La2PdCu [P4/mmm] was studied in MS-PBEl, where its volume equals 24.3 Å³ per atom. Within DFT (PBEsol), LiCu2Au [I-4m2] is found to have a lowest ω_opt(Γ) (< 0 if imaginary) of 108.4 cm⁻¹. Within DFT (r2SCAN), Al3Co3Ta2 [P4mm] is found to have a volume of 13.6 Å³ per atom. Within TPSSh, C14H14N4O6 [P-1] is found to have a calculated minimum direct band gap of 3.022 eV. NiVSi [Pnma] was studied in DFT (r2SCAN), where its distance from vanadium to the furthest atom in its first coordination sphere equals 3.216 Å. N [P21] (at 2 GPa) was studied in HLE16, where its calculated energy band gap equals 7.35 eV. Measurements on N2 (Pa-3) find an optical gap of 8.5 eV (film, 6 K, VUV absorption). Within DD-RSH-CAM, La2RbCsO4 [P-6m2] (-3% uniaxial strain along [1-100]) is found to have a calculated minimum direct band gap of 5.561 eV and a median ħω of optical transitions of 11.58 eV. Within hybrid DFT (HSE06), ZrBi2Ag2O4Se2 [I4/mmm] (-1.5% biaxial strain in the (001) plane) (remark: doubtful) is found to have a k (589 nm) of 0.510. In7Te [Fm-3m] was studied in optB88-vdW (remark: doubtful: the k-mesh, or the interpolation on it, may be too coarse), where its N(E) within ~0.2 eV of E_F equals 0.382 states/eV per atom. Fe2Pt2PdNi2 [C2/m] (+0.5% uniaxial strain along [001]) was studied in DFT (PBEsol), where its unit-cell edge length a equals 8.180 Å, its lattice constant b equals 3.726 Å, its c equals 5.940 Å, its ρ equals 13.48 g/cc, its average nearest-neighbor distance equals 2.554 Å and its shortest Pd–neighbor distance in the first coordination shell equals 2.598 Å. Within DFT (LDA), SnCo4 [R-3m] is found to have a N(E) within ~0.2 eV of E_F of 1.252 states/eV per atom, an electron spin polarization in an energy window around E_F of -68.21 % and a max. atomic spin moment m_s of 1.776 μB. Within DFT (r2SCAN), Ga2CoIr2FeMn2 [P-4m2] (remark: doubtful; without LO-TO splitting) is found to have a top zone-centre optical mode of 268 cm⁻¹. MoNi5 [P-62m] was studied in SevenNet-l3i5 (machine-learned potential), where its G_H equals 58.95 GPa, its VRH-averaged elastic modulus E equals 162.3 GPa, its elastic modulus C11 equals 323.4 GPa, its elastic modulus C12 equals 194.6 GPa, its elastic modulus C13 equals 155.9 GPa and its elastic modulus C33 equals 317.3 GPa. SnZnAgNaS4 [I-4] (+2% biaxial strain in the (100) plane) was studied in DFT (r2SCAN), where its volume equals 23.8 Å³ per atom. Within mTASK, As (arsenic) [Imma] is found to have a N(E) within ~0.4 eV of E_F of 0.075 states/eV per atom. NaCs2NF6 [Fm-3m] (at 6 GPa) was studied in rev-vdW-DF2, where its calculated minimum direct band gap equals 2.915 eV.